Simulation summary

DFT (r2SCAN) gives FeCoNi2 [P4/mmm] a net moment of 0.37 μB per atom.
DFT (r2SCAN) gives ScTaCo2Bi2 [I-42d] a net moment of 0.00 μB per atom.
DFT (r2SCAN) predicts that the (001) surface of MgZrN2 [I41/amd] has an ionization potential of 4.06 eV.
DFT (r2SCAN) gives Ti6Sn7O26 [C2/c] an energy of formation of -2.52 eV per atom.
r2SCAN, of the electrons alone, at long wavelengths gives Nb6HfBaK3Rb3O21 [P1, triclinic] a birefringence of 0.076 and a refractive index of 2.197.
DFT (PBEsol) gives BiAgTeSe [R3m, rhombohedral] a net moment of 0.00 μB per atom.
r2SCAN+rVV10 gives BiTeBr [P3m1, trigonal] an energy of formation of -0.55 eV per atom. As measured, it has a formation enthalpy of -127.2 kJ/mol, or -0.4394 eV/atom (298 K, from decomposition vapour pressure data).
r2SCAN+rVV10 gives InSb3O6 [P21, monoclinic] a density of 5.69 g/cm³, an energy above competing phases of 102 meV/atom and a cohesive energy of 4.28 eV/atom.
r2SCAN+U gives the lanthanum cobalt niobium oxide La3Co2NbO9 [P21/c, monoclinic] a bulk modulus of 151 GPa.
DFT (r2SCAN) gives Ti2Nb3Co4CuGe4Si [I-4m2] an energy of formation of -0.54 eV per atom.
r2SCAN, from the Fermi surface gives the copper aluminum silicide Cu3Al4Si4 [Ibam, orthorhombic] a mean plasma frequency of 4.44 eV.
DFT (r2SCAN) gives the scandium carbide Sc4C3 [I-43d, cubic] a lattice thermal conductivity in its best direction at 300 K by the Boltzmann equation in r2SCAN of 10.60 W/(m K), a mean lattice thermal conductivity with one isotope of each element at 300 K by the Boltzmann equation in r2SCAN of 11.15 W/(m K), a share of the heat-carrying phonons' scattering that is by four-phonon collisions at 300 K by the Boltzmann equation in r2SCAN of 11.8 %, a free path beyond which half of the heat is carried at 300 K by the Boltzmann equation in r2SCAN of 19.6 nm, a lattice thermal conductivity along a at 300 K by the Boltzmann equation in r2SCAN of 10.60 W/(m K) and a lattice thermal conductivity along b at 300 K by the Boltzmann equation in r2SCAN of 10.60 W/(m K).
DFT (r2SCAN) predicts that Ca3As2F4 [Pmm2, orthorhombic] has a density of 3.74 g/cm³, an energy above competing phases of 41 meV/atom, a cohesive energy of 4.80 eV/atom and a states at Fermi level of 0.07 per eV per atom.
DFT (PBEsol) gives ZrMnCo4Ga2 intermetallic [R-3m, rhombohedral] a phonon-limited resistivity at 300 K along the best direction of 33.37 μΩ cm.
r2SCAN, harmonic predicts that pyrite-type RuO2 has a top of the phonon spectrum by r2SCAN of 638 cm⁻¹, a lowest phonon among the waves that double the cell (negative if imaginary) by r2SCAN of 152 cm⁻¹, a ratio of the lowest phonon gap's upper edge to its lower (1 if there is no gap) by r2SCAN of 1.08 and a harmonic heat capacity per volume at 298 K by r2SCAN of 3.07 MJ/(m³·K).
DFT (r2SCAN) gives Ti4Os3 intermetallic [R-3, rhombohedral] a largest atomic moment of 1.11 μB, a magnetisation of 0.00 T, a size of the spin polarisation at Fermi level of 0.00 % and a lead of parallel spins over the best other order of -7 meV per magnetic atom.
DFT (r2SCAN) gives GeSiN2 [Pna21, orthorhombic] a net moment of 0.00 μB per atom.
r2SCAN+rVV10 predicts that SnCaGe2Se4 [P-4m2, tetragonal] has an energy of formation of -0.76 eV per atom.
DFT (r2SCAN) gives LiRu7Rh4 intermetallic [P-6m2, hexagonal] (no spin) a volume of 13.6 Å³ per atom.
Boltzmann equation in r2SCAN+rVV10, with In's mass set to 69.7 predicts that InGa2N3 [Cmc21] (temperature: 300, mass of: In, mass: 69.7) has a mean lattice thermal conductivity at 300 K by the Boltzmann equation in r2SCAN, with one element's mass changed of 106.32 W/(m K), a lattice thermal conductivity in its best direction at 300 K by the Boltzmann equation in r2SCAN, with one element's mass changed of 121.65 W/(m K), a lattice thermal conductivity in its worst direction at 300 K by the Boltzmann equation in r2SCAN, with one element's mass changed of 83.85 W/(m K), a ratio of the best direction's lattice thermal conductivity to the worst's at 300 K by the Boltzmann equation in r2SCAN, with one element's mass changed of 1.45, a mean lattice thermal conductivity with one isotope of each element at 300 K by the Boltzmann equation in r2SCAN, with one element's mass changed of 117.81 W/(m K) and a mean width of the phonons, as a share of their frequency, at 300 K by the Boltzmann equation in r2SCAN, with one element's mass changed of 0.24 %.
hybrid DFT (HSE06) gives K3Pb5ThF17 [Pm] a calculated band gap of 5.56 eV.
r2SCAN with independent particles and HSE06's gap, where absorption reaches 1 per μm gives YSiHBrF3 [Pm] a photon energy at which absorption reaches 1 per μm of 3.72 eV.
hybrid DFT (HSE06) predicts that GaTaN2 [P63/mmc] has a net moment of 0.00 μB per atom.
DFT (PBEsol) gives Ni3N [R-3c] a volume of 9.6 Å³ per atom.
r2SCAN+U gives Mg9HfV3O14 [Pm] a density of 4.78 g/cm³ and an energy above competing phases of 38 meV/atom.
Boltzmann equation in the hybrid HSE06 gives BaSiO3 [C2/c, monoclinic] (temperature: 300) a mean lattice thermal conductivity at 300 K by the Boltzmann equation in HSE06 of 2.21 W/(m K), a lattice thermal conductivity in its worst direction at 300 K by the Boltzmann equation in HSE06 of 1.94 W/(m K), a ratio of the best direction's lattice thermal conductivity to the worst's at 300 K by the Boltzmann equation in HSE06 of 1.38, a mean width of the phonons, as a share of their frequency, in HSE06 at 300 K of 2.5 % and a share of the lattice thermal conductivity that is tunnelling between modes at 300 K by the Boltzmann equation in HSE06 of 10.45 %.
r2SCAN+rVV10 gives the hafnium tantalum rhenium telluride Hf4TaReTe4 [Cmmm, orthorhombic] a shear modulus of 34 GPa and a Young's modulus of 86 GPa.
r2SCAN+DMFT at 600 K with a fixed double counting, paramagnetic, with an assumed rate for phonons predicts that TiMnCo4Zn2 intermetallic [P4/mmm, tetragonal] (double counting: fixed, bands: r2scan, kelvin: 600) has a paramagnet's resistivity at 600 K by DMFT of 232 μΩ cm.
DFT (r2SCAN) predicts that the yttrium tantalum niobium oxide Y3Ta2NbO12 [C2/c, monoclinic] has a static permittivity of 19.1.
perturbation theory (r2SCAN) predicts that half-Heusler FeNbSb has an electronic permittivity, as AMSET was given it of 22.0.
r2SCAN+rVV10 gives Sr2LaO3 [P-3m1] a net moment of 0.00 μB per atom.
DFT (r2SCAN) predicts that the (0001) surface of GdNb3O6 [P6322] has a work function of 3.03 eV.